Computed values

With revPBE, we obtain for AlB2-type MgB2 [P6/mmm, No. 191] (remark: without LO-TO splitting) a highest Γ-point phonon frequency of 681 cm^-1. Calculations on SnZn3O4 [P3m1, No. 156] with MACE-MPA-0 (machine-learned potential) (remark: without LO-TO splitting) yield a highest Γ-point phonon frequency of 543 cm^-1. Calculations on a 2D form of NbOS with revPBE yield an electronic density of states near the Fermi level (within about 0.2 eV) of 1.224 states/eV per atom. Calculations on GeSn3S5Se3 [Pm, No. 6] with PBE+D3(BJ) yield a volume of 22.7 Å^3/atom. Calculations on BAlN2 [P-4m2, No. 115] with PBE+D3(BJ) yield a CBM effective mass of 0.42 m₀. With r²SCAN, we obtain for NbTi2W3N6 [P3m1, No. 156] (at 10 GPa) a volume of 9.8 Å^3/atom. With DFT-LDA, we obtain for MgCdZnO3 [Cm, No. 8] (at 8 GPa) a hole conductivity effective mass (directional harmonic mean) of 0.506 m₀. With r²SCAN+SOC, we obtain for HfNbAlC [P-6m2] (P-6m2 order with 33% unlike pairs) (remark: doubtful: it includes the strain energy of another functional's geometry) a formation energy from the elements of -0.72 eV per atom. With GGA-PBE, we obtain for HgAl2Te4 [I-4] a CBM effective mass of 0.14 m₀. With GGA-PBEsol, we obtain for WMoAl10 [P312, No. 149] (+2% biaxial strain in the (0001) plane) an electronic density of states near the Fermi level (within about 0.4 eV) of 0.196 states/eV per atom, an energy difference ΔE with respect to the unstrained lattice of 10.25 meV atom⁻¹ and an avg. in-plane stress (+ = tension) of 5.187 GPa. Calculations on LuScSi2Se7 [C2, No. 5] (at 8 GPa) with r²SCANh yield a theoretical energy band gap of 1.78 eV. Calculations on W2Mo2S7Se [P3m1, No. 156] (at 0.5 GPa) with r²SCAN+D3(BJ) yield a volume of 18.0 Å^3/atom. With TPSS, we obtain for NbPtSe2Te2 [Pm, No. 6] (remark: doubtful: it includes the strain energy of another functional's geometry) a formation energy from the elements of -0.41 eV per atom. Calculations on NiFe [P-6m2, No. 187] with GGA-PBEsol (remark: doubtful) yield an electronic density of states near the Fermi level (within about 0.2 eV) of 0.865 states/eV per atom. Calculations on Au2CuSn [P3m1] (at 8 GPa) with GGA-PBEsol yield an electronic density of states near the Fermi level (within about 0.4 eV) of 0.346 states/eV per atom. Calculations on HfTaCN [P3m1, No. 156] (P3m1 order with 62% unlike pairs) with GGA-PBEsol yield a formation energy from the elements of -0.86 eV per atom. Calculations on TiSnS3Se [P3m1, No. 156] (+0.8% biaxial strain in the (0001) plane) with PBE+D3(BJ) yield a lowest optical phonon frequency at Γ (imaginary shown as negative) of 31.40 cm^-1. Calculations on MnS [P63/mmc, No. 194] with GGA-PBEsol yield a K0 of 47 GPa. Measurements on MnS (Fm-3m) find a bulk modulus of 74 GPa (powder, X-ray diffraction in a diamond anvil cell). Calculations on Mg8S5Se3 [P3m1] with WC yield a hole conductivity effective mass (directional harmonic mean) of 0.764 m₀. Calculations on GaB5P6 [P31m, No. 157] with GGA-PBE yield a lowest optical phonon frequency at Γ (imaginary shown as negative) of 159.3 cm^-1. With rev-vdW-DF2, we obtain for BN [Fmm2] (-3% uniaxial strain along [010]) a volume of 8.7 Å^3/atom. Measurements on unstrained BN (F-43m) find a volume of 5.91 Å³/atom (diffraction). With PBE+U, we obtain for Cd2NiTa2O8 [C2/c, No. 15] a formation energy from the elements of -2.41 eV per atom. With GGA-PBEsol, we obtain for In2GaAs2Sb [Cm, No. 8] (-0.8% biaxial strain in the (100) plane) an energy difference ΔE with respect to the unstrained lattice of 1.252 meV atom⁻¹ and an avg. in-plane stress (+ = tension) of -0.857 GPa. With GFN1-xTB (tight binding), we obtain for GeSi4C5 [I-4m2, No. 119] an elastic stiffness constant C33 of 319.6 GPa, an elastic stiffness constant C44 of 167.4 GPa, a VRH Poisson's ratio of 0.226, a Vickers hardness (empirical model) of 19.89 GPa, a longitudinal wave velocity of the polycrystalline aggregate of 10.24 km s⁻¹ and a transverse sound velocity vt of the polycrystalline aggregate of 6.091 km s⁻¹. Calculations on MgHg2S2Se [P3m1] with GGA-PBEsol (remark: doubtful) yield an elastic stiffness constant C44 of 13.01 GPa, a VRH Poisson's ratio of 0.383, a longitudinal wave velocity of the polycrystalline aggregate of 3.462 km s⁻¹, a transverse sound velocity vt of the polycrystalline aggregate of 1.505 km s⁻¹ and a θD from elastic constants of 171.6 K. With GGA-PBEsol, we obtain for SnGeSiN4 [Pm, No. 6] (remark: doubtful) a formation energy from the elements of -0.30 eV per atom. With GGA-PBEsol, we obtain for Hg3Sb [Pmmm] a formation energy from the elements of 0.03 eV per atom. Calculations on Pb2ZrTiO6 [P4/mmm, No. 123] (started as Pmmm) with GGA-PBE yield a formation energy from the elements of -2.37 eV per atom. With HSE06@PBE, we obtain for Na3AlP2 [C2/c, No. 15] (-3% biaxial strain in the (001) plane) a theoretical smallest valence-to-conduction band gap at the same k-point of 2.624 eV. With GFN1-xTB (tight binding), we obtain for InGa3O6 [R-3, No. 148] (R-3 order with 50% unlike pairs) a ΔE relative to the R3 configuration of 6.552 meV atom⁻¹. With PBEsol+U, we obtain for CoPdF4 [Cmmm, No. 65] (remark: doubtful: the run may have ended in a false, metastable or unconverged electronic or spin state) an electronic density of states near the Fermi level (within about 0.2 eV) of 1.649 states/eV per atom, a degree of spin polarisation around EF of -28.49 % and a largest local spin magnetic moment μ_spin of 2.763 μ_B. Calculations on Mg5HgSTe5 [Cm, No. 8] with GGA-PBEsol yield a calculated density of 4.361 g/cc, an average nearest-neighbor distance of 2.681 angstrom, a cell parameter a of 16.47 angstrom, a length of lattice vector b of 4.482 angstrom, a c-axis lattice parameter of 10.61 angstrom and a β (conventional cell) of 105.3 degrees.